Computed values

Task: estimate the r²SCAN result for YNiP in P6₃/mmc, No. 194.
Answer: formation energy -1.33 eV per atom

Q: What does a fit to the RPA's screening (on r²SCAN's bands) give for Zn16SnSi7O40 in Cm?
A: The reciprocal screening length is 1.32 Å⁻¹.

Q: What does HSE06 give for Mg₂SnGeN₄ in Pc, No. 7?
A: The computed E_g (direct) is 3.08 eV and the computed energy gap including spin-orbit interaction is 3.08 eV.

Task: estimate the r²SCAN result for HfOsSi in P-62m.
Answer: density 14.08 g cm⁻³, energy relative to the most stable decomposition products 18 meV/atom, cohesive energy of the solid 7.27 eV per atom and DOS at E_F 0.40 per eV per atom

Task: estimate the r²SCAN result for the (10-1) face of La₂IrGa in P2₁/m, No. 11.
Answer: surface energy σ 0.67 J/m^2

Q: What does r²SCAN+rVV10 give for Cu₈Hg₃TaSi₄Te₈Se₈ in C2, No. 5 (remark: the magnetic order is undecided)?
A: The maximum local magnetic moment is 0.61 Bohr magnetons, the J_s is 0.00 T, the modulus of the electron spin polarization P(E_F) is 0.00 % and the E(lowest non-FM order) − E(FM) is -3 meV per magnetic atom.

Task: estimate the r²SCANh result for alpha-BiB₃O₆.
Answer: atomic volume 11.3 Å³ per atom
Experimentally, it has a volume of 11.13 Å³/atom (diffraction).

Q: What does TASK give for Sc4Ti3O12 in P-1?
A: The computed min. direct gap minus E_g (TASK mGGA) is 0.00 eV.

Q: What does r²SCAN, Reuss's bound at 300 K give for Ti2TaC3 in Immm?
A: The bulk modulus in the Reuss approximation at T = 300 K from the r2SCAN meta-GGA is 278.9 GPa.

Task: estimate the HSE06 result for La2PdO4 in Cmce.
Answer: computed E_g 1.38 eV

Q: What does r²SCAN give for the (131) surface of NiRu2Al3 in Cmmm (no spin)?
A: The work function is 4.72 eV.

Q: What does r²SCAN give for Gd6MnPo2 in P-62m?
A: The maximum local magnetic moment is 7.58 Bohr magnetons, the J_s is 1.93 T, the modulus of the electron spin polarization P(E_F) is 25 % and the E(lowest non-FM order) − E(FM) is -143 meV per magnetic atom.

Q: What does r²SCAN give for the (110) face of TiSn₇O₁₆ in Immm, No. 71?
A: The surface energy σ is 1.38 J/m^2.

Q: What does the study of a defect (r²SCAN+rVV10, against HSE06's band edges) give for an Ag-for-Cd substitution in Cd₃ZnTe₄ in I-42m, No. 121?
A: The mid-gap defect formation energy in the most favourable chemical-potential limit is 0.16 eV and the formation energy of the defect on its preferred site (Fermi level at midgap, most favourable chemical potentials) is 0.16 eV.

Q: What does r²SCAN give for MoNiP₂ in P6₃/mmc, No. 194?
A: The atomic volume is 13.4 Å³ per atom.

Q: What does r²SCAN give for SrAs₂O₆ in P-31m, No. 162?
A: The magnetization M is 0.00 μB/atom.

Q: What does HSE06 give for diamond (C)?
A: The computed E_g is 5.30 eV.
In the lab, it shows a band gap of 5.47 eV (diamond, undoped).

Task: estimate the RPBE result for the (110) face of Zr₃Se in P4₂/n, No. 86.
Answer: RPBE ΔE_ads(*H) -0.82 eV

Q: What does r²SCAN+rVV10 give for TlNiS in P4/nmm, No. 129 (remark: the magnetic order is undecided)?
A: The maximum local magnetic moment is 0.31 Bohr magnetons, the J_s is 0.08 T, the modulus of the electron spin polarization P(E_F) is 18 % and the E(lowest non-FM order) − E(FM) is 1 meV per magnetic atom.

Q: What does HSE06 give for Cs₂Cu₂TiSe₄ in P4₂/mcm, No. 132?
A: The computed E_g (direct) is 2.68 eV and the computed energy gap including spin-orbit interaction is 2.22 eV.

Task: estimate the r²SCAN, against HSE06's band edges result for an As-for-S substitution in Ag₂Al₂Se₃S in C2, No. 5.
Answer: donor level below the CBM 2.10 eV, defect acceptor level above the valence band edge 1.34 eV and ionization energy of the deepest defect level, measured from the nearer band edge 1.16 eV

Task: estimate the HSEsol result for Tl₇CuSn₈P₈S₃₂ in P1, No. 1.
Answer: formation energy -0.42 eV per atom

Q: What does r²SCAN give for the (120) face of Hg₈Cd₇TiO₁₆ in C2/m, No. 12?
A: The surface energy σ is 0.43 J/m^2.

Task: estimate the HSE06 result for zircon-type LuVO₄.
Answer: static dielectric constant 11.8

Q: What does r²SCAN+rVV10 give for Bi₈Ge₇NbTe₂₀ in Cm, No. 8?
A: The density is 7.13 g cm⁻³, the energy relative to the most stable decomposition products is 81 meV/atom and the cohesive energy of the solid is 3.09 eV per atom.

Q: What does r²SCAN+rVV10 give for Ta3Cr3N in Fd-3m?
A: The formation energy is -0.44 eV per atom.

Task: estimate the an optimally tuned hybrid (PBE-based, with a spin-orbit correction) result for chalcopyrite AgAlSe2 in I-42d.
Answer: computed band gap indirectness (E_dir − E_g) from the optimally tuned hybrid 0.00 eV

Q: What does r²SCAN+rVV10 give for CrB-type ZrPt?
A: The modulus of rigidity is 61 GPa and the modulus of elasticity is 165 GPa.

Q: What does r²SCAN+U give for SrMgFe₂Ti₂(PO₄)₆ in R3, No. 146?
A: The formation energy is -2.68 eV per atom.

Q: What does r²SCAN give for Sr3In2P4 in Pnnm?
A: The computed E_g (direct) is 0.99 eV.

Task: estimate the HSE06 result for CuIn₂PS₂ in Cm, No. 8.
Answer: computed E_g (direct) 1.15 eV, computed energy gap including spin-orbit interaction 1.14 eV, density 4.67 g cm⁻³ and energy relative to the most stable decomposition products 25 meV/atom

Task: estimate the r²SCAN result for Nb2SnB in P63/mmc.
Answer: modulus of rigidity 83 GPa and modulus of elasticity 211 GPa